DFT results

* PbBF₄I (F4̄3m): DFT (PBE) electron effective mass 1.24 m_e
* ordered Na₀.₅Li₀.₅Ta₀.₅Nb₀.₅O₃ (R3): DFT (LDA) electron effective mass 1.19 m_e
* Sn2Si3CGe4 (R3m): PET-OMAD-S (machine-learned potential) min. optical phonon freq. at Γ (imag. as negative) 20.32 cm-1
* ordered Zr₀.₄Ti₀.₆N (R3̄m): MACE-MPA-0 (machine-learned potential) cell volume per atom 10.6 Å^3/atom
* intermetallic SrCd₂Ag (P4/mmm), on the lattice of SrIn2Ag: DFT (PBEsol) min. optical phonon freq. at Γ (imag. as negative) 72.93 cm-1
* Hf2Si3C5 (R3m): MACE-MPA-0 (machine-learned potential) cell volume per atom 13.2 Å^3/atom
* AgAl (P-6m2): PET-OMat-S (machine-learned potential) cell volume per atom 16.8 Å^3/atom; vs experimental value: AgAl (R-3m): volume 17.18 Å³/atom (diffraction)
* t-tellurium, -0.5% uniaxial strain along [1-100]: r2SCAN+D4 strain energy 0.068 meV per atom, σ_uniaxial (tensile > 0) -0.094 GPa
* ordered Si₀.₅Ge₀.₅ (Imm2): GFN1-xTB (tight binding) VRH shear modulus G 39.19 GPa, VRH-averaged elastic modulus E 100.4 GPa, Hill-averaged Poisson ratio 0.281, estimated Vickers hardness (empirical correlation) 5.918 GPa, longitudinal sound speed in the polycrystalline material 5.969 km/s
* ordered Cd₀.₇₅Zn₀.₂₅S (P4̄3m), +1.5% shear strain between [001] and [110]: DFT (PBEsol) (remark: doubtful) static dielectric constant 9.8
* lanthanum bismuth aluminum oxide LaBiAl₂O₆ (P4/mmm): DFT (LDA) E_f -3.12 eV atom⁻¹
* CoZnO2 (P-6m2): vdW-DF-cx (remark: without LO-TO splitting) highest phonon wavenumber at q = 0 (without LO–TO splitting) 482 cm-1
* erbium cobalt silicide ErCo₄Si (P6̄m2): MACE-MPA-0 (machine-learned potential) (remark: without LO-TO splitting) highest phonon wavenumber at q = 0 (without LO–TO splitting) 376 cm-1
* Ag (Fm-3m): CHGNet 0.3.0 (machine-learned potential) longitudinal sound speed in the polycrystalline material 3.109 km/s, vt (polycrystal) 1.300 km/s, elastic-constant Debye temperature TD 167.1 K; vs experimental value: longitudinal speed of sound 3650 m/s (298 K), transverse speed of sound 1610 m/s (298 K), Debye temperature 216 K (290 K, from elastic constants)
* lead tin iodide Pb₃SnI₈ (P3m1): DFT (r2SCAN) electron effective mass 0.41 m_e
* intermetallic TiRuIrAl (P4mm), -1% uniaxial strain along [110]: DFT (r2SCAN) min. optical phonon freq. at Γ (imag. as negative) 141.6 cm-1